First-principles data

Compound  Symmetry  Case  Method  Remark  ω$_{max}$(Γ) [cm^-1]  experimental value
ZnTe  -  at p = 1.5 GPa  PBEsol  without LO-TO splitting  191  ZnTe (zinc blende, F-43m) at ambient pressure: highest zone-centre phonon = 177 cm⁻¹ (single crystal, 300 K, off-resonance Raman)
trigonal Ru$_2$Pt  P$\bar{3}$m1  -  PET-OMAD-S (machine-learned potential)  without LO-TO splitting  262  -
NaCl-type HfC  -  +3% [001] uniaxial strain  r²SCAN  without LO-TO splitting  432  -
rhombohedral Pb$_3$CdTe$_4$  R$\bar{3}$m  -  PET-OMAD-S (machine-learned potential)  without LO-TO splitting  118  -
rhombohedral ordered AlP$_{0.5}$As$_{0.5}$  R$\bar{3}$m  -  GFN1-xTB (tight binding)  without LO-TO splitting  273  -
perovskite KMgF$_3$  Pm$\bar{3}$m  -  PBE  without LO-TO splitting  427  highest zone-centre phonon = 457 cm⁻¹ (at room temperature, by far-infrared reflectivity, on a single crystal)
rhombohedral NaTaP$_2$  R$\bar{3}$m  -  SevenNet-l3i5 (machine-learned potential)  without LO-TO splitting  332  -
half-Heusler MgNiSb  -  -  PBEsol  without LO-TO splitting  258  -
Lu  P63/mmc  -  PBEsol  without LO-TO splitting  126  -
rock-salt BaSe  Fm-3m  -2% uniaxial strain along [111]  PBEsol  without LO-TO splitting  110  unstrained BaSe (Fm-3m): highest zone-centre phonon = 100 cm⁻¹ (infrared reflection TO mode)
rocksalt NaBr  -  under biaxial strain of +2% in the (111) plane  PBEsol  without LO-TO splitting  133  NaBr (Fm-3m): highest zone-centre phonon = 135 cm⁻¹ (film, far-infrared transmission)
rhombohedral ordered AlP$_{0.25}$As$_{0.75}$  R3m  -  PBEsol  without LO-TO splitting  431  -
cubic Mg$_2$Ge  -  -  PET-OMAD-S (machine-learned potential)  without LO-TO splitting  249  -
hexagonal Na3P  P63/mmc  +2% biaxial strain in the (0001) plane  PET-MAD-S 1.6 (machine-learned potential)  without LO-TO splitting  234  -
B2 MgAg  Pm$\bar{3}$m  at p = 5 GPa  EAM (force field)  without LO-TO splitting  264  -
Cd2ZnSeTe2  I-4m2  -  PBEsol  without LO-TO splitting  186  -
hexagonal HfTaN$_2$  P$\bar{6}$m2  fixed HfMoN$_2$ cell  PET-OMAD-S (machine-learned potential)  without LO-TO splitting  676  -
rhombohedral AgSbTe$_2$  -  -  PET-OMAD-S (machine-learned potential)  without LO-TO splitting  147  -
tetragonal In$_3$P$_2$N  I$\bar{4}$m2  -  PET-OMAD-S (machine-learned potential)  without LO-TO splitting  414  -
zincblende BP  -  -  PBE  without LO-TO splitting  800  highest zone-centre phonon = 794 cm⁻¹ (zinc blende, 300 K, Raman scattering)
tetragonal SrZnAsF  P4/nmm  -  PET-OMAD-S (machine-learned potential)  without LO-TO splitting  285  -
beta-Sn  -  under biaxial strain of +1.5% in the (001) plane  PBE  without LO-TO splitting  109  Sn (β-Sn, I41/amd): highest zone-centre phonon = 126.6 cm⁻¹ (Γ5 mode, zero-pressure value of fit to pressure data, Raman spectroscopy)
alpha-Ti  -  at p = 5 GPa  PBEsol  without LO-TO splitting  219  -
rhombohedral BAlN$_2$  R$\bar{3}$m  -  PBEsol  without LO-TO splitting  854  -
Ru2IrNi  P3m1  -  r²SCAN  without LO-TO splitting  268  -
ZnSe  -  under biaxial strain of +1% in the (111) plane  PET-OMat-S+D3(BJ) (machine-learned potential)  without LO-TO splitting  207  unstrained ZnSe (zinc blende, F-43m): highest zone-centre phonon = 205 cm⁻¹ (powder, 300 K, Raman scattering)
cubic AlP  -  under biaxial strain of -1.6% in the (110) plane  PBEsol  without LO-TO splitting  448  unstrained AlP (zincblende, F-43m): zone-centre TO phonon = 54.5 meV
tetragonal Ga$_2$AlNAs$_2$  I$\bar{4}$m2  -  PET-OMAD-S+D3(BJ) (machine-learned potential)  without LO-TO splitting  465  -
ScGaN2  P3m1  at 10 GPa  PBEsol  without LO-TO splitting  658  -
tetragonal ordered InP$_{0.75}$As$_{0.25}$  I$\bar{4}$2m  -  PBEsol  without LO-TO splitting  325  -
B1 TiC  -  at p = 6 GPa  PET-OMAD-S (machine-learned potential)  without LO-TO splitting  529  -
defect chalcopyrite HgIn$_2$Te$_4$  I$\bar{4}$  -  PET-OMAD-S (machine-learned potential)  without LO-TO splitting  173  -